DFT results

* cubic NbFeBi [F-43m], fixed NbFeSb cell: PET-OMat-S (machine-learned potential) longitudinal speed of sound in a polycrystal 5.187 km/s, transverse speed of sound in a polycrystal 2.609 km/s, elastic Debye temperature 334.6 K
* cubic RhRuZn2 [Fm-3m]: MACE-MPA-0 (machine-learned potential) longitudinal speed of sound in a polycrystal 4.945 km/s, transverse speed of sound in a polycrystal 2.670 km/s, elastic Debye temperature 369.1 K
* CaCNi3 [Pm-3m]: MACE-MPA-0 (machine-learned potential) longitudinal speed of sound in a polycrystal 5.738 km/s, transverse speed of sound in a polycrystal 2.575 km/s, elastic Debye temperature 373.9 K
* PbTiO3 [Pm-3m], on the lattice of PbZrO3: PET-OMat-S (machine-learned potential) longitudinal speed of sound in a polycrystal 4.626 km/s, transverse speed of sound in a polycrystal 2.703 km/s, elastic Debye temperature 364.5 K; vs measured: unstrained PbTiO3 (P4mm): Debye temperature 337 K (polycrystal, calorimetric, specific heat)
* cubic Ag3NbS4 [P-43m]: PET-MAD-S 1.6 (machine-learned potential) longitudinal speed of sound in a polycrystal 3.200 km/s, transverse speed of sound in a polycrystal 1.901 km/s, elastic Debye temperature 205.9 K
* cubic CsSnCl3 [Pm-3m]: PET-OMat-S (machine-learned potential) longitudinal speed of sound in a polycrystal 3.222 km/s, transverse speed of sound in a polycrystal 1.673 km/s, elastic Debye temperature 169.1 K
* fluorite CdF2 [Fm-3m]: MACE-MPA-0 (machine-learned potential) longitudinal speed of sound in a polycrystal 4.428 km/s, transverse speed of sound in a polycrystal 1.962 km/s, elastic Debye temperature 274.8 K; vs measured: longitudinal speed of sound 4.829 km/s (fluorite, 295 K, Hill average of single-crystal constants, ultrasonic pulse), transverse speed of sound 2.274 km/s (fluorite, 295 K, Hill average of single-crystal constants, ultrasonic pulse), Debye temperature 321.9 K (fluorite, 295 K, from elastic constants, Hill average of single-crystal constants, ultrasonic pulse)
* L12 Cu3Au, fixed Co3Au cell: PET-OMat-S (machine-learned potential) longitudinal speed of sound in a polycrystal 4.528 km/s, transverse speed of sound in a polycrystal 2.052 km/s, elastic Debye temperature 295.5 K; vs measured: unstrained Cu3Au (Pm-3m): Debye temperature 285 K (calorimetric, ordered)
* delta-TiH2: MACE-MPA-0 (machine-learned potential) (remark: doubtful: the cell is unstable against strain in DFT) longitudinal speed of sound in a polycrystal 7.983 km/s, transverse speed of sound in a polycrystal 4.077 km/s, elastic Debye temperature 707.8 K
* Fe [Fm-3m]: MEAM (force field) longitudinal speed of sound in a polycrystal 5.400 km/s, transverse speed of sound in a polycrystal 2.334 km/s, elastic Debye temperature 345.0 K; vs measured: Fe (Im-3m): longitudinal speed of sound 5900 m/s (typical value); Fe (phase not stated): Debye temperature 472 K (from elastic constants, T to 0 K); Fe (α, Im-3m): transverse speed of sound 3.24 km/s (298 K)
* TmN [Fm-3m]: SevenNet-l3i5 (machine-learned potential) longitudinal speed of sound in a polycrystal 5.562 km/s, transverse speed of sound in a polycrystal 3.371 km/s, elastic Debye temperature 461.1 K
* cubic Ag [Fm-3m]: EAM (force field) longitudinal speed of sound in a polycrystal 3.706 km/s, transverse speed of sound in a polycrystal 1.687 km/s, elastic Debye temperature 219.8 K; vs measured: longitudinal speed of sound 3.65 km/s (polycrystal, 295 K), transverse speed of sound 1.61 km/s (polycrystal, 295 K), Debye temperature 225 K (bulk)
* zinc blende GaSb, fixed GaBi cell: PET-OMat-S (machine-learned potential) longitudinal speed of sound in a polycrystal 3.433 km/s, transverse speed of sound in a polycrystal 2.237 km/s, elastic Debye temperature 225.7 K; vs measured: unstrained GaSb (F-43m): longitudinal speed of sound 4.26 km/s (298 K), transverse speed of sound 2.52 km/s; unstrained GaSb (sphalerite, F-43m): Debye temperature 270 K (at 80 K)
* cubic VCoSi [F-43m]: SevenNet-l3i5 (machine-learned potential) longitudinal speed of sound in a polycrystal 6.986 km/s, transverse speed of sound in a polycrystal 2.691 km/s, elastic Debye temperature 381.8 K
* cubic ordered Mg0.25Zn0.75Se [Pm-3m]: LDA longitudinal speed of sound in a polycrystal 4.762 km/s, transverse speed of sound in a polycrystal 2.585 km/s, elastic Debye temperature 325.8 K
* wurtzite InP: LDA longitudinal speed of sound in a polycrystal 4.867 km/s, transverse speed of sound in a polycrystal 2.622 km/s, elastic Debye temperature 298.4 K; vs measured: InP (F-43m): longitudinal speed of sound 5.13 km/s, transverse speed of sound 3.1 km/s; InP (zincblende, F-43m): Debye temperature 321 K (300 K)
* rock salt TiC: GFN1-xTB (tight binding) longitudinal speed of sound in a polycrystal 9.522 km/s, transverse speed of sound in a polycrystal 5.261 km/s, elastic Debye temperature 815.6 K; vs measured: longitudinal speed of sound 10.03 km/s (298 K), transverse speed of sound 6.1 km/s (ceramic, 96% dense, pulse-echo ultrasonic), Debye temperature 940 K (from elastic constants, per gram-atom basis, average or preferred value)
* SiGe [P63/mmc]: LDA longitudinal speed of sound in a polycrystal 5.126 km/s, transverse speed of sound in a polycrystal 2.580 km/s, elastic Debye temperature 333.4 K
* CrTiN2 [P4/mmm]: PBE longitudinal speed of sound in a polycrystal 9.180 km/s, transverse speed of sound in a polycrystal 5.387 km/s, elastic Debye temperature 846.6 K
* orthorhombic B3NP2 [Imm2]: GFN1-xTB (tight binding) longitudinal speed of sound in a polycrystal 11.87 km/s, transverse speed of sound in a polycrystal 7.413 km/s, elastic Debye temperature 1139 K
* monoclinic ordered In0.25Ga0.5Al0.25Sb [Pm]: LDA longitudinal speed of sound in a polycrystal 4.159 km/s, transverse speed of sound in a polycrystal 2.363 km/s, elastic Debye temperature 253.6 K
* rock-salt LaP [Fm-3m]: PBEsol longitudinal speed of sound in a polycrystal 5.149 km/s, transverse speed of sound in a polycrystal 2.969 km/s, elastic Debye temperature 328.4 K
* Mn4N [Pm-3m]: r2SCAN+rVV10 (remark: doubtful) longitudinal speed of sound in a polycrystal 5.519 km/s, transverse speed of sound in a polycrystal 3.054 km/s, elastic Debye temperature 436.7 K
* cubic Rh [Fm-3m]: GFN1-xTB (tight binding) longitudinal speed of sound in a polycrystal 5.090 km/s, transverse speed of sound in a polycrystal 2.703 km/s, elastic Debye temperature 371.2 K; vs measured: longitudinal speed of sound 6.194 km/s (298 K), transverse speed of sound 3470 m/s, Debye temperature 480 K (low-temperature value)